Q: What does HSE06 give for intermetallic Nb₁₁Ni (Immm)?
A: The mean density of states in a window of roughly ±0.4 eV centred on E_F is 0.813 states/eV per atom.

Q: What does r2SCAN+D3(BJ) give for the mercury selenide HgSe (Pnma) (-0.75% biaxial strain in the (100) plane)?
A: The distance from Se to its farthest first-shell neighbor is 2.629 Å and the lattice strain perpendicular to the (100) planes is 0.791 %.

Task: estimate the PET-OMat-S (machine-learned potential) result for Ta₂TiFe₃Co₃Si₃ (Imm2).
Answer: enthalpy of formation -0.5 eV per atom

Q: What does GAM give for the titanium vanadium carbide TiV₂C₂ (Immm)?
A: The average volume per atom is 11 Å^3/atom.

Q: What does r2SCAN give for the tin lead gold chloride SnPbAuCl₇ (P1)?
A: The static dielectric constant κ is 17.

Task: estimate the r2SCAN result for Cd₂TiSe₂S₂ (Fmm2).
Answer: enthalpy of formation -1.0 eV per atom

Q: What does AM05 give for intermetallic AgCu₄ (I4/m)?
A: The enthalpy of formation is 0.1 eV per atom.

Q: What does r2SCAN give for W₃VSi₂C₆ (P3m1) (at 10 GPa)?
A: The computed energy gap is 0.0 eV.

Q: What does MACE-MPA-0 (machine-learned potential) give for In₂Ge₂Te₇ (Fd3̄m)?
A: The C11 is 24.11 GPa, the C12 is 42.73 GPa and the C44 is -5.16 GPa.

Q: What does r2SCAN give for the magnesium selenide MgSe₂ (R3̄m) (+2.4% biaxial strain in the (0001) plane)?
A: The strain energy E_s is 8.163 meV/atom and the average in-plane stress (tensile positive) is 2.108 GPa.

Task: estimate the r2SCAN result for SnHfSi2O8 (P2/m).
Answer: average volume per atom 10 Å^3/atom

Q: What does PBEsol give for PtIn2 (Fm-3m) (+1.5% uniaxial strain along [110])?
A: The lowest zone-centre optic mode frequency (negative when imaginary) is 134.5 cm^-1.

Task: estimate the LDA result for rock-salt CsF (Fm-3m) (+0.8% uniaxial strain along [001]).
Answer: average volume per atom 24 Å^3/atom
In the lab, unstrained CsF (Fm-3m) shows a volume of 27.11 Å³/atom (diffraction).

Q: What does PBEsol give for intermetallic Hf₂RuCu (P4/mmm)?
A: The mean density of states in a window of roughly ±0.2 eV centred on E_F is 0.702 states/eV per atom, the Fermi velocity averaged over the Fermi surface is 3.587 10⁵ m/s, the Voigt–Reuss–Hill shear modulus is 66.43 GPa, the Hill Young's modulus E_H is 176.4 GPa, the C11 is 272.9 GPa and the C12 is 130.7 GPa.

Q: What does r2SCAN+D3(BJ) give for GePTe₃ (R3̄) (remark: doubtful: it relaxed to a cell whose proportions differ from the given one's by over 8%)?
A: The average volume per atom is 32 Å^3/atom.

Task: estimate the HSE06 result for Cu2MgCl4 (P-42m).
Answer: computed energy gap 3.4 eV

Q: What does r2SCAN give for Cu₂CdSnSe₃S (Cm)?
A: The mean separation ⟨d⟩ between selenium and its 4 closest neighbors is 2.525 Å and the mean separation ⟨d⟩ between sulfur and its 4 closest neighbors is 2.396 Å.

Q: What does PBEsol give for TeO₂ (C2) (at 3 GPa)?
A: The computed energy gap is 2.7 eV.
Measurements on TeO2 (P43212) at ambient pressure find a band gap of 3.69 eV (powder, 295 K, diffuse reflectance).

Q: What does HISS give for NiAs-type TiS (remark: without LO-TO splitting)?
A: The highest-frequency Γ mode without LO–TO splitting is 356 cm^-1.

Task: estimate the r2SCAN result for InAl₂As₂Bi (Pm) (on the lattice of InAl2As2Sb) (remark: without LO-TO splitting).
Answer: highest-frequency Γ mode without LO–TO splitting 360 cm^-1

Q: What does HSE06 give for MoIn₂SbO₈ (Cmmm) (remark: not the ground state)?
A: The net spin moment is 0.1 Bohr magnetons per atom.

Q: What does r2SCAN give for YSF (Pnma)?
A: The highest Gamma-point phonon wavenumber of the calculated cell is 466.7 cm^-1.

Task: estimate the HSE06 result for intermetallic Ti₂CoAl₃ (R3̄m).
Answer: average volume per atom 14 Å^3/atom

Task: estimate the LDA result for the rubidium cadmium fluoride Rb₂CdF₄ (I4/mmm) (+1.6% biaxial strain in the (001) plane, other dimensions held).
Answer: strain energy E_s 3.558 meV/atom and average in-plane stress (tensile positive) 1.955 GPa

Task: estimate the rVV10 result for MgVPO₂F₈ (Cm).
Answer: average volume per atom 14 Å^3/atom

Q: What does r2SCAN give for intermetallic HfRu₂In (P4/mmm)?
A: The room-temperature resistivity is 11 μΩ-cm.

Task: estimate the r2SCAN+rVV10 result for the lead tin sulfide Pb₃SnS₄ (Amm2) (+1.6% biaxial strain in the (001) plane, other dimensions held).
Answer: lowest zone-centre optic mode frequency (negative when imaginary) -74.54 cm^-1

Task: estimate the PBEsol result for intermetallic V₂Fe (C2/c) (on the lattice of Mn2Fe).
Answer: average nearest-neighbour interatomic distance 2.203 Å and average of the 12 shortest interatomic distances from the V site 2.453 Å

Task: estimate the PBEsol result for Gd₂Si₂O₇ (C2/m) (+1.5% biaxial strain in the (100) plane, other dimensions held).
Answer: lowest zone-centre optic mode frequency (negative when imaginary) 79.09 cm^-1

Task: estimate the r2SCAN+D3(BJ)-ATM result for the francium lutetium silver bromide Fr₂LuAgBr₆ (Fm3̄m).
Answer: enthalpy of formation -2.0 eV per atom

Q: What does HSE06 give for MgZnCdSe3 (P21)?
A: The computed energy gap is 2.6 eV.

Q: What does PBEsol give for intermetallic Cu₂Ni (Cmcm) (on the lattice of Cu2Al)?
A: The λ_ep is 0.081 and the electron mean free path at 300 K is 29.26 nm.